Compound; Symmetry; System; Functional; Remark; Calculated E_gap [eV]; experiment
InAlP2; R3m; +1.2% uniaxial strain along [11-20]; HSE03; -; 1.69; Al0.5In0.5P (alloy, F-43m): smallest direct gap = 2.69 eV (film, 5 K)
Ge1 Li8 O6; P6_3cm; -; PBE0@PBE; -; 6.48; -
HgBr2 (mercuric bromide); P4_2/nmc; -; GW (G₀W₀@PBE); -; 2.38; HgBr2 (Cmc21): band gap = 3.5 eV (end member of Hg(Br,I)2 series)
CaPbHfTiO6; Pm; at 6 GPa; WC; doubtful: the cells may differ in a second way, such as a distortion that only some of them made, so their differences needn't come from the stated change; 2.27; -
Ge2 Ir5 Pd1 Si1; Amm2; under 3 GPa; TPSS; -; 0.00; -
T2-MgAl2C2; -; -2.4% isotropic strain within the (11-20) plane; hybrid DFT (HSE06); -; 2.37; -
HfZrSi4N6; P3m1; -; DFT (PBEsol); -; 0.00; -
MgZnSn2O6; R3; +1.5% biaxial strain in the (0001) plane; PBE0@PBE; -; 4.34; -
SnGeSi2O8; Pm; -0.75% biaxial strain in the (001) plane; HSE06@PBE; -; 4.34; -
B19 TiPd; -; [010] axis strained uniaxially by +4.5%; DFT (PBE); -; 0.00; -
Ba6GaN5; P63/mcm; -; r²SCAN+D3(BJ); doubtful: so small a gap may close between the k-points; 0.05; -
Hf1 Si4 Ti3; P2_1/m; P21/m ordering, 40% unlike pairs; RPBE; -; 0.00; -